At the DFT (LDA) level, monoclinic GaIn2AlAsP3 (space group #8) shows a formation energy per atom of -0.3 eV per atom.
At the DFT-PBE level, L12 MnNi3 (space group Pm-3m) shows a DOS within ~0.2 eV of EF of 1.012 states/eV per atom, a mean Fermi speed of 2.639 10⁵ m/s, a spin polarization near EF of 6.93 % and a largest local magnetic moment (spin contribution) of 3.148 μ_B. In the lab, MnNi3 (Pm-3m) shows an ordered moment of 3.15 μB (for Mn, atomically ordered alloy, approximate value).
According to DFT (LDA), InGaSSe (space group P3m1) has a computed band gap Eg of 0.4 eV.
According to DFT-PBE, As at the Ge position in orthorhombic PtGe2 (space group #58) (substitution level 1/16) (remark: doubtful: it includes the strain energy of another functional's geometry) has a substitution energy of -0.1 eV.
According to DFT-PBEsol, a neutral Ge vacancy defect (next to 3 Co and 6 Ti) in trigonal Co3Ti3Ge2Si (space group #143) (27-atom supercell, referenced to the pure elements) has a defect formation enthalpy ΔHf of 3.2 eV.
According to DFT-PBEsol, Bi2NbVO8 (space group I-4m2) has a formation energy per atom of -2.0 eV per atom.
At the DFT (LDA) level, the (010) surface of Nb2AsP (space group Imm2) (10.1 Å film) shows a surface energy γ of 2.9 J m-2.
According to PBE0@PBE, zinc-blende AlP (space group F-43m) has a computed minimum direct band gap of 4.819 eV. In the lab, it shows a smallest direct gap of 3.62 eV (experimental value from Madelung's handbook).
At the PET-OMat-S (machine-learned potential) level, a nanosheet of rhombohedral GeBiSbTe4 (space group #160) (thickness 1 layer) (remark: doubtful: it includes the strain energy of another functional's geometry) shows a formation energy per atom of -0.1 eV per atom.
According to DFT-HSE06, the (001) facet of tetragonal CaC2 (space group #139) (9.5 Å slab) has a computed minimum direct band gap of 3.146 eV.
According to rev-vdW-DF2, neutral W on the Se site in 2H-WSe2 (space group #194) (W-rich chemical potentials, 24 atoms per supercell, biaxial ε∥ = +0.5% in (0001)) (remark: doubtful: the run may have ended in a false, metastable or unconverged electronic or spin state) has a defect formation enthalpy ΔHf of 4.9 eV.
According to DFT (LDA), rhombohedral Sn3Ge3C2 (space group #160) has a cell volume per atom of 20 Å³ per atom.
According to PET-OMat-S (machine-learned potential), monoclinic Mo8Ta2Ge3Si3 (space group #5) has a cell volume per atom of 15 Å³ per atom.
At the PBEsol+D3 level, a neutral S vacancy defect (6-fold site) in rhombohedral Sb2S3 (space group #166) (sulfur-rich, 35 atoms/cell) (remark: doubtful: it includes the strain energy of another functional's geometry) shows a defect formation enthalpy ΔHf of 1.9 eV.
At the optB88-vdW level, the (100) facet of monoclinic Ti3Zr2HfN6 (space group #12) (4.7 Å slab) shows a DOS within ~0.2 eV of EF of 0.673 states/eV per atom.
At the DFT-PBEsol level, N at the O position (next to 4 Zn) in tetragonal Zn3MgO4 (space group #115) (substitution level 1/16) (remark: doubtful) shows a net spin magnetisation per cell of 0.333 μ_B and a largest local magnetic moment (spin contribution) of 0.124 μ_B.